Simulation summary

- alpha-anhydrous magnesium chloride [R-3m], freestanding sheet, thickness of 3 layers: WC calculated band gap 5.76 eV; vs measured: bulk MgCl2 (R-3m): band gap 9.2 eV
- BaMgSi [P4/nmm], (100) surface, 11.5 Å film: WC calculated band gap 0.00 eV
- WRuO4, (010) film, about 14 Å thick ({110} on the underlying tetragonal axes), with Se for the outermost O: DFT (PBEsol) calculated band gap 0.00 eV
- β-TaNO(001) surface [P21/c], film thickness 10.1 Å: HSE06@PBE calculated band gap 3.05 eV; vs measured: bulk TaNO (P21/c): band gap 2.5 eV
- SiGe(001) surface [Pmma], 16.6 Å thick hydrogen-passivated film: HSEsol calculated band gap 1.42 eV; vs measured: Si0.5Ge0.5 (alloy, amorphous): optical gap 1.43 eV (film, hydrogenated a-Si,Ge:H, about 50 at.% Ge, magnetron sputtered, Tauc plot)
- indium aluminum gallium oxide (In2AlGaO6) [Cm]: revPBE calculated band gap 1.50 eV
- ThCr2Si2-type LaPd2As2(100) surface, film thickness 12.7 Å: RPBE calculated band gap 0.00 eV; vs measured: bulk LaPd2As2 (ThCr2Si2 type, collapsed tetragonal, I4/mmm): band gap 0 eV (a metal, no gap)
- columbite-type tin(IV) oxide(001) surface, film thickness 10.6 Å: DFT (LDA) calculated band gap 0.50 eV; vs measured: SnO2 (Pbcn): band gap 3.74 eV (film, optical transmission)
- BiSbS3 [P21/m], freestanding sheet, thickness of 2 layers: LDA (VWN) calculated band gap 0.57 eV
- columbite titanium(IV) oxide: hybrid DFT (HSE06) calculated band gap 4.11 eV; vs measured: TiO2 (Pbcn): optical gap 3.18 eV (nanostructure, roughly, taken as an indirect gap, at an unstated temperature, by EELS and diffuse reflectance, on a nanocrystalline powder)
- intermetallic ScCoRh [Imma]: DFT (LDA) calculated band gap 0.00 eV
- KHS [P21/m]: hybrid DFT (HSE06) calculated band gap 4.57 eV
- indium aluminum gallium nitride (InAl2Ga3N6) [P1]: HSE06@PBE calculated band gap 3.28 eV
- Sr2H3NSe6 [P-62m]: DFT (PBE) calculated band gap 0.00 eV
- rhombohedral diantimony triselenide [R-3m], freestanding sheet, number of layers: 1: r2SCAN+D4 calculated band gap 0.78 eV; vs measured: bulk Sb2Se3 (Pnma): band gap 1.2 eV (300 K)
- hexagonal trisodium bismuthide(0001) surface [P63/mmc], film thickness 5.6 Å: DFT (LDA) calculated band gap 0.00 eV; vs measured: Na3Bi (P63/mmc): band gap 0.3 eV (film, 2 layers, 5 K, scanning tunnelling spectroscopy)